Calculated properties

BaAg2Al2 (P4/nmm, tetragonal), neutral antisite Al on the Ag sublattice (5-fold site), 30-atom supercell; HISS; density of states N(E) averaged over approximately EF ± 0.4 eV: 0.437 states/eV per atom
Ru2Co3Ni2 (Cm, monoclinic), (010) facet, film 5.3 angstroms in thickness; DFT (PBEsol); specific surface energy: 3.07 J/m^2
Y3Te2Se (I4/mmm), (001) surface, 9.1 Å film; DFT (r2SCAN); specific surface energy: 0.24 J/m^2
Zr3AlC (Cmcm, orthorhombic), neutral antisite Al on the Zr sublattice (14-fold site), 30-atom supercell; r2SCAN+SOC; density of states N(E) averaged over approximately EF ± 0.4 eV: 0.626 states/eV per atom
WPt (Amm2), neutral Pt-on-W antisite (next to 8 Pt and 4 W), 36-atom cell, Pt-rich; DFT (PBEsol); energy of formation: 0.18 eV
Zr3RhGa5 (P31m, trigonal), neutral Zr vacancy, 27-atom supercell; hybrid DFT (HSE06); density of states N(E) averaged over approximately EF ± 0.4 eV: 0.257 states/eV per atom
Ca3Au9Sn2 (C2/m, monoclinic), (001) facet, film 13.4 angstroms in thickness; r2SCAN+SOC (remark: doubtful: it includes the strain energy of another functional's geometry); specific surface energy: 0.91 J/m^2
Zr2TiMo3N6 (P312), neutral Ti-on-Mo antisite (site 1 of 3), 36-atom cell, from the pure elements; DFT-LDA (remark: doubtful: it includes the strain energy of another functional's geometry); energy of formation: -2.06 eV
CaIr2RhAl4 (R-3m, rhombohedral), (10-10) facet, film 6.1 angstroms in thickness; r2SCAN+SOC; density of states N(E) averaged over approximately EF ± 0.2 eV: 0.381 states/eV per atom
KCrOsO6 (P312, trigonal), (11-20) facet, film 5.1 angstroms in thickness; DFT (PBEsol) (remark: not the ground state); calculated energy band gap: 1.06 eV
Pt2In3 (P-3m1, trigonal), Zn substituting for In (11-fold site), 1 out of 18; DFT (r2SCAN); density of states N(E) averaged over approximately EF ± 0.4 eV: 0.231 states/eV per atom
ordered Cs0.25Rb0.75F2 (Immm, orthorhombic); BEEF-vdW (remark: doubtful: the average over energy may be far from the value at the Fermi level itself, and can even change the other way); density of states N(E) averaged over approximately EF ± 0.4 eV: 0.812 states/eV per atom
ScTe (P4/nmm), neutral Te interstitial, 32-atom cell; optB88-vdW; density of states N(E) averaged over approximately EF ± 0.4 eV: 0.714 states/eV per atom
W2Mo2S3Te5 (P3m1, trigonal); rVV10; formation energy: -0.32 eV per atom
MgH2OCl2 (Pnma, orthorhombic); hybrid DFT (HSE06); unit cell dimension a: 8.903 Å; cell parameter along the b axis: 3.656 Å; lattice parameter c: 11.50 Å; mass density: 2.010 g/cm^3; average distance from each atom to its closest neighbor: 1.619 Å; minimum interatomic distance: 0.971 Å; vs observed: a = 8.899, b = 3.634, c = 11.398 Å (powder, on the paper's own axes)
Rh2Pt (I4/mmm, tetragonal), (100) facet, film 4.1 angstroms in thickness; r2SCAN+SOC; work function: 4.66 eV